gold monoiodide (AuI) [P42/ncm] by r²SCAN0 -> lattice parameter a 4.568 angstrom, c 13.809 angstrom [observed: a = 4.35, c = 13.73 Å (diffraction)]
dilithium tetraborate (Li2B4O7) [I41cd] by r²SCAN+rVV10 -> lattice parameter a 9.399 angstrom, c 10.250 angstrom [observed: a = 9.477 Å]
LBO (LBO) by HSE06+D3 -> lattice parameter a 8.310 angstrom, b lattice parameter 7.295 angstrom, c 5.180 angstrom [observed: a = 8.501, b = 7.404, c = 5.211 Å (198 K, diffraction, on the paper's own axes)]
Na6Si3OS8 [P21/c] by rev-vdW-DF2 -> lattice parameter a 6.786 angstrom, b lattice parameter 14.337 angstrom, c 17.432 angstrom, β 112.41 °